{"compound": "trigonal In8SbP7", "space_group": "P3m1", "system": "(02-23) surface plane", "method": "r²SCAN+rVV10", "γ_surf [J/m^2]": 0.8}
{"compound": "trigonal Ti2NbCN2", "space_group": "P-3m1", "method": "DFT-r2SCAN", "bulk modulus B_0 [GPa]": 298}
{"compound": "tetragonal YScZr2N4", "space_group": "P4/mmm", "system": "(1 1 0) surface plane", "method": "DFT-r2SCAN", "E_vac − E_F [eV]": 1.9}
{"compound": "orthorhombic Ga2Al3Ge10P5", "space_group": "Pmm2", "system": "temperature: 300", "method": "DFT-HSE06", "phonon thermal conductivity in the direction of highest conductivity at 300 K from HSE06 Boltzmann transport calculations [W/(m·K)]": 34.88, "isotropic average of κ_l at 300 K in the absence of isotopic disorder (HSE06 Boltzmann transport calculation) [W/(m·K)]": 27.50, "four-phonon scattering fraction for heat-carrying phonons at 300 K (BTE, HSE06) [%]": 5.8, "phonon MFP at 50% of cumulative κ_L at 300 K from the HSE06 Boltzmann transport equation [nm]": 398.2, "κ_L along a at 300 K (HSE06, BTE) [W/(m·K)]": 34.88, "bb component of the lattice thermal conductivity tensor at 300 K (BTE with HSE06 force constants) [W/(m·K)]": 17.52}
{"compound": "trigonal KTaWO6", "space_group": "P3", "method": "r²SCANh", "remark": "without LO-TO splitting", "top zone-centre optical mode [cm^-1]": 865}
{"compound": "monoclinic LiPd4O5", "space_group": "P2/m", "method": "DFT-r2SCAN", "cell volume per atom [A^3/atom]": 12}
{"compound": "NaSbTe2", "space_group": "Fd-3m", "method": "r²SCAN+rVV10", "ΔE vs. competing phases [meV/atom]": -26}
{"compound": "monoclinic W3O8", "space_group": "P21", "method": "r²SCAN+U", "magnetic moment per atom [μB/atom]": 0.0}
{"compound": "half-Heusler NbFeSb", "method": "DFT-r2SCAN", "κ_lat along the a axis at 300 K from the phonon Boltzmann equation in r2SCAN [W/(m·K)]": 30.50, "κ_ph(300 K) parallel to b from the Peierls–Boltzmann equation at the r²SCAN level [W/(m·K)]": 30.50, "r2SCAN BTE lattice thermal conductivity along c at 300 K [W/(m·K)]": 30.50, "phonon mean free path at 50% cumulative lattice thermal conductivity at 300 K (BTE, r2SCAN) [nm]": 53.7, "average lattice thermal conductivity κ_L at 300 K without isotope scattering (Boltzmann transport equation, r2SCAN) [W/(m·K)]": 30.83, "four-phonon scattering fraction for heat-carrying modes at 300 K from the Boltzmann transport equation with r2SCAN [%]": 3.2, "experimental value": "thermal conductivity 17 W/(m K) (polycrystal, 295 K), thermal conductivity 14 W/(m K) (polycrystal, 295 K, laser flash)"}
{"compound": "orthorhombic LiCu2VO4", "space_group": "Pmn21", "method": "DFT-HSE06", "highest zone-centre vibrational wavenumber from HSE06, excluding the LO shift [cm^-1]": 801, "HSE06 I_IR of the most intense line [km/mol per formula unit]": 1268, "ΣI_IR/V (all modes, HSE06) [km/mol per Å³]": 56.37, "relative contribution of the most intense peak to the total infrared intensity at the HSE06 level [%]": 25, "strongest IR-active phonon frequency from the HSE06 hybrid functional [cm^-1]": 762}
{"compound": "MgSnN2", "space_group": "P-4m2", "system": "wavelength: 470, thickness: 500, diameter: 20, bias: 1.2, gap: HSE06, bands: semilocal, hole mobility: 51", "method": "a photodiode's simulation (drift-diffusion from r²SCAN and HSE06, with an input set by hand)", "remark": "with an input set by hand", "photodiode cut-off frequency [GHz]": 40.69, "QE at 470 nm [%]": 98, "bandwidth × quantum efficiency [GHz]": 39.76, "photocurrent density at saturation [A/cm²]": 8861.3}
{"compound": "glaserite-type K3NaMo2O8", "space_group": "P-3m1", "system": "(01-11) surface plane", "method": "r²SCAN+rVV10", "γ_surf [J/m^2]": 0.4}
{"compound": "rhombohedral Mg3Si(BO3)2(CO3)2", "space_group": "R-3", "method": "DFT-r2SCAN", "computed bandgap [eV]": 5.5}
{"compound": "monoclinic Zn2WO4", "space_group": "C2/c", "method": "r²SCAN+U", "bulk modulus B_0 [GPa]": 92}
{"compound": "triclinic Hf2ON2", "space_group": "P1", "method": "DFT-HSE06", "computed direct band gap [eV]": 3.29, "crystal density [g/cm^3]": 10.48, "ΔE vs. competing phases [meV/atom]": 8}
{"compound": "orthorhombic Mo2IrB2", "space_group": "Pnnm", "method": "DFT-r2SCAN", "formation energy from the elements [eV per atom]": -0.4}